Calculated properties

MACE-MPA-0 (machine-learned potential) gives TiTa<sub>4</sub> (R-3m) an atomic volume of 18.0 A^3/atom.

HSE predicts that Sc<sub>2</sub>CH<sub>2</sub> (P-3m1) (biaxially strained by +0.5% in the (0001) plane) has an atomic volume of 10.8 A^3/atom.

MACE-MPA-0 (machine-learned potential) predicts that GaPO<sub>4</sub> (gallium phosphate) (I-4) (+0.5% axial strain in the [110] direction) has an atomic volume of 16.1 A^3/atom. As measured, unstrained GaPO4 (P3121) has a volume of 12.74 Å³/atom (293 K, diffraction).

SOGGA11 gives half-Heusler TiPtGe (F-43m) (+1% uniaxial strain along [001]) an atomic volume of 17.9 A^3/atom.